HfZn2 [P63/mmc] / DFT-PBEsol / volume: 15.8 Å³/atom; vs experimental value: HfZn2 (Fd-3m): volume 16.34 Å³/atom (diffraction)
tetragonal VTi4C5 [I4/m], spin-orbit: if heavy / isotropic Eliashberg theory in r2SCAN / superconducting temperature by isotropic Eliashberg theory in r2SCAN, with any correction for spin-orbit coupling: 1.5 K
trigonal Y2Sr6LiO9 [P-31m], (0001) slab / DFT-r2SCAN / surface energy: 0.73 J/m2
MgTiB4 [Pmmm], (021) surface / DFT-r2SCAN / surface energy: 2.32 J/m2